Calculated properties

chalcopyrite CuGaS2 in I-42d by rev-vdW-DF2 => volume per atom 19 Å^3/atom; vs experimental value: volume = 18.75 Å³/atom (diffraction)
rock-salt LiBr in Fm-3m, No. 225 by RPBE => elastic stiffness constant C33 32.7 GPa, elastic stiffness constant C44 18.0 GPa, elastic stiffness constant C66 18.0 GPa; vs experimental value: C44 = 19.1 GPa (single crystal, 298 K)
V4O7 in P-1 by revPBE => longitudinal sound speed 8.08 km/s, transverse sound velocity 4.26 km/s, Debye temperature 647 K; vs experimental value: Debye temperature = 729 K
daubréelite (Cr2FeS4) by vdW-DF2 => spin magnetic moment of Fe 3.06 μB, spin magnetic moment of Cr 2.65 μB; vs experimental value: ordered moment = 3.69 μB (for Fe, at 4 K, by neutron diffraction, on a powder), ordered moment = 2.64 μB (for Cr, at 4 K, by neutron diffraction, on a powder)
Ruddlesden-Popper ZrBa2S4 by BEEF-vdW => volume per atom 28 Å^3/atom
CuMg2 in Fddd, No. 70 by LDA => a-axis lattice constant 5.141 Å, unit cell dimension b 8.797 Å, unit-cell parameter c 17.876 Å; vs experimental value: a = 5.29, c = 18.33 Å (on the paper's own axes)
chalcopyrite GaAgSe2 by AM05 => a-axis lattice constant 5.937 Å, unit-cell parameter c 11.145 Å; vs experimental value: a = 5.97, c = 10.87 Å (experiment)
chalcopyrite CuAlS2 in I-42d by rVV10 => isotropic modulus of rigidity 35.0 GPa, isotropic modulus of elasticity E 91.5 GPa, isotropic Poisson's ratio 0.310, elastic stiffness constant C11 108 GPa, elastic stiffness constant C12 63.6 GPa, elastic stiffness constant C13 66.7 GPa
CsCl-type AlRu by PET-MAD, Reuss's bound at 300 K, on a structure that the potential relaxed and DFT didn't => compression modulus 194 GPa; vs experimental value: bulk modulus = 208 GPa (polycrystal, experimental column of Table 8)
wurtzite GaN, at the r2SCAN geometry by HSE06 (remark: on the structure from r²SCAN, of the electrons alone, at long wavelengths) => optical index n 2.26, Δn 0.0325; vs experimental value: refractive index = 2.33 (wurtzite, visible range)
LuLa3Se6 in Pnnm, No. 58 by BEEF-vdW => a-axis lattice constant 14.865 Å, unit cell dimension b 17.904 Å, unit-cell parameter c 4.212 Å; vs experimental value: a = 14.62, b = 17.574, c = 4.154 Å (193 K, diffraction, on the paper's own axes)
blue bronze Mo10K3O30 by SCAN => magnetic moment 0.0 μB per atom
hexagonal La2O3 in P-3m1, No. 164 by optB88-vdW => isotropic modulus of rigidity 42.2 GPa, isotropic modulus of elasticity E 113 GPa, isotropic Poisson's ratio 0.342, elastic stiffness constant C11 206 GPa, elastic stiffness constant C12 124 GPa, elastic stiffness constant C13 83.1 GPa
pyrite-type OsS2 by OFR2 => formation energy per atom -0.5 eV per atom; vs experimental value: formation enthalpy = -35 kcal/mol (298 K)
ZnTm2S4 in Pnma, No. 62, at the r2SCAN geometry by G0W0 from PBE (remark: 4f levels left out) => calculated Eg (direct) 3.80 eV; vs experimental value: band gap = 3.6 eV (olivine type)
MgO in Fm-3m, No. 225 by HSEsol => calculated bandgap 6.7 eV; vs experimental value: band gap = 7.8 eV (magnesia)
VNaSi2O6 pyroxene by vdW-DF-cx => formation energy per atom -2.6 eV per atom
CoP in Pnma, No. 62 by BEEF-vdW => spin magnetic moment of Co 0.00 μB
hexagonal LaBr3 by BLYP => volume per atom 35 Å^3/atom; vs experimental value: volume = 30.98 Å³/atom (diffraction)
Cs2CO3 in P2_1/c, No. 14 by HSE06 => calculated Eg (direct) 4.74 eV
vacancy-ordered double perovskite Cs2TeBr6 by PBE0 => calculated bandgap 3.5 eV; vs experimental value: optical gap = 2.68 eV (powder, UV-visible absorption)
Cs2W3O9(TeO3) in P63 by BLYP => formation energy per atom -2.1 eV per atom
LiZnP in F-43m by revPBE+D3 => volume per atom 15 Å^3/atom; vs experimental value: volume = 16.08 Å³/atom (diffraction)
Pt3Tm in Pm-3m, No. 221 by MS2 => formation energy per atom -1.1 eV per atom; vs experimental value: formation enthalpy = -364.4 kJ/mol (powder, direct synthesis calorimetry)
NiCeC2 in Amm2, No. 38 by r2SCAN+D3 (remark: in its own antiferromagnetic order) => magnetic moment 0.0 μB per atom
Mn3Sn in P63/mmc by r2SCAN+D3 => isotropic modulus of rigidity 43.0 GPa, isotropic modulus of elasticity E 108 GPa, isotropic Poisson's ratio 0.254
α-ThSi2-type LaSi2 by r2SCAN+D4 => formation energy per atom -0.7 eV per atom; vs experimental value: formation enthalpy = -183 kJ/mol (298 K)
matlockite-type BaClF in P4/nmm by r2SCAN => isotropic modulus of rigidity 20.9 GPa, isotropic modulus of elasticity E 54.4 GPa, isotropic Poisson's ratio 0.304, elastic stiffness constant C11 76.9 GPa, elastic stiffness constant C13 36.6 GPa, elastic stiffness constant C33 64.3 GPa; vs experimental value: C11 = 71.9 GPa (sound velocities), C13 = 31.9 GPa (sound velocities), C33 = 65.6 GPa (sound velocities)
h-MnLuO3 in P6_3cm, No. 185 by BLYP (remark: in its own antiferromagnetic order) => magnetic moment 0.0 μB per atom
skutterudite RhAs3 by PBE0 => isotropic modulus of rigidity 90.3 GPa, isotropic modulus of elasticity E 222 GPa, isotropic Poisson's ratio 0.229, elastic stiffness constant C11 266 GPa, elastic stiffness constant C12 71.6 GPa, elastic stiffness constant C13 71.6 GPa
orthorhombic MnGdO3 by PBE0 => spin magnetic moment of Gd 6.87 μB, spin magnetic moment of Mn 3.29 μB
NdB6 in Pm-3m, No. 221 by r2SCAN0 => compression modulus 187 GPa; vs experimental value: bulk modulus = 205 GPa (single crystal, 200 K, ultrasonic)